FeCo2Ga (Cmmm), +1% isotropic strain within the (001) plane by PBEsol → net spin moment 1.26 μB per atom; vs measured: unstrained FeCo2Ga (Fm-3m): saturation moment per atom = 1.292 μB
Ca2ZrTiO6 (P4/mmm) by SevenNet-0 (machine-learned potential) → lowest zone-center optical phonon frequency (negative if imaginary) -214.7 cm⁻¹
Pb6SeS2Te3 (P31m), lattice fixed to that of Hg6SeS2Te3 by PBEsol → ⟨d_NN⟩ 2.861 Å, Pb-site bond length averaged over the 4 nearest neighbours 2.987 Å
In4GaBi5 (R3m), +2.25% biaxial strain in the (0001) plane, other dimensions held by r2SCAN+SOC (remark: doubtful) → near-Fermi-level density of states (DOS, window half-width ≈ 0.2 eV) 0.141 states/eV per atom
MgSnZn2O4 (P-42m), [001] axis strained uniaxially by +0.8% by PBEsol (remark: doubtful) → effective mass of electrons 0.41 mₑ
V2WP3 (P-62c) by PET-OMAD-S (machine-learned potential) → bulk modulus B 200 GPa
MgMnZnN3 (Cc), moments aligned ferromagnetically by PBE → near-Fermi-level density of states (DOS, window half-width ≈ 0.4 eV) 0.226 states/eV per atom, spin polarization P close to the Fermi level 15.84 %, largest atomic spin magnetic moment 1.499 μ_B
Ga2AlPAs2 (I-4m2) by PET-OMAD-S (machine-learned potential) → bulk modulus B 69 GPa
2H-cuprous aluminate (P63/mmc), -2% isotropic strain within the (0001) plane by PBEsol → average volume per atom 9.6 Å^3/atom; vs measured: unstrained CuAlO2 (P63/mmc): volume = 9.99 Å³/atom (diffraction)
TiNb4Ru5 (P4/mmm), strained +3.6% in shear between [001] and [100] by rSCAN → near-Fermi-level density of states (DOS, window half-width ≈ 0.2 eV) 0.952 states/eV per atom
In2TeSe (P3m1) by r²SCAN → effective mass of electrons 0.10 mₑ
Pd5AlI2, sheet, +1.5% uniaxial strain in its plane, at right angles to a shortest lattice vector by PBE (remark: doubtful) → near-Fermi-level density of states (DOS, window half-width ≈ 0.2 eV) 0.340 states/eV per atom